Simulation summary

| Crystal | Space group | Theory | Theoretical energy gap [eV] | experiment |
|---|---|---|---|---|
| K2AuBi intermetallic | #63 | hybrid DFT (HSE06) | 1.4 | - |
| rubidium cadmium zinc selenide (Rb2CdZn2Se4) | #72 | hybrid DFT (HSE06) | 2.8 | - |
| Sn4P3H | #166 | r2SCAN+rVV10 | 0.0 | - |
| GaGe2Si4As | #160 | hybrid DFT (HSE06) | 1.1 | - |
| zircon (ZrSiO4) | - | DFT-PBEsol | 4.7 | band gap 6.5 eV (body-centred tetragonal, approximate experimental value) |
| CdBeSe2 | I-42d | hybrid DFT (HSE06) | 2.8 | - |
| zinc tantalum niobium oxide (ZnTaNbO6) | #102 | hybrid DFT (HSE06) | 4.0 | - |
| Tl2SrSb4Si4O20 | #7 | hybrid DFT (HSE06) | 4.3 | - |
| CdGaAsS | #160 | hybrid DFT (HSE06) | 1.4 | - |
| GePS | P2221 | hybrid DFT (HSE06) | 2.6 | - |
| Cs4BaSr3As4O12 | P3 | DD-r2SCANH with spin-orbit coupling | 5.8 | - |
| sodium yttrium bromide (Na3YBr6) | #14 | DFT (r2SCAN) | 4.8 | - |
| ordered CuSe0.5S0.5 | #160 | r2SCAN+rVV10 | 0.0 | - |
| HgZn2Sb3 | P21/c | hybrid DFT (HSE06) | 0.6 | - |
| Cu2CdGeTe2S2 | #5 | hybrid DFT (HSE06) | 1.1 | - |
| potassium bismuth oxide (KBiO2) | #15 | hybrid DFT (HSE06) | 2.6 | - |
| Li3LuZr3Ni4In3Bi | #8 | hybrid DFT (HSE06) | 0.5 | - |
| copper manganese tantalum sulfide (Cu6MnTaS8) | #115 | hybrid DFT (HSE06) | 0.9 | - |
| magnesium gallium niobium oxide (MgGa11Nb3O24) | #8 | hybrid DFT (HSE06) | 2.1 | - |
| GaVO4 | Cmcm | hybrid DFT (HSE06) | 4.8 | - |
| Cs3KNa2Y2(O2)F10 | Immm | hybrid DFT (HSE06) | 5.2 | - |
| LuB3O6 | Ibam | G0W0 with spin-orbit coupling | 8.0 | - |
| MgZnMnTi3O8 | R3m | DFT (r2SCAN) | 0.0 | - |
| Mg(OH)Br | P3m1 | HSE06+D3 | 4.1 | - |
| cadmium beryllium telluride (CdBe4Te5) | #115 | r2SCAN+rVV10 | 2.0 | - |
| lanthanum scandium aluminum telluride (LaSc2AlTe6) | #36 | hybrid DFT (HSE06) | 1.2 | - |
| rhombohedral Lu6MoO12 | R-3 | hybrid DFT (HSE06) | 3.4 | - |
| 4H-SiC | #186 | GW (G0W0 from r2SCAN) | 3.5 | band gap 3.2 eV (4H, scanning tunnelling spectroscopy) |
| lutetium molybdenum oxide (Lu2MoO6) | #15 | r2SCAN+U | 2.1 | - |
| CeHfSbO6 | P312 | hybrid DFT (HSE06) | 3.1 | - |
| barium nickel fluoride (BaNi2F6) | #62 | r2SCAN+U | 5.1 | - |
| barium gadolinium molybdenum oxide (Ba6Gd2Mo3O18) | #148 | hybrid DFT (HSE06) | 3.3 | - |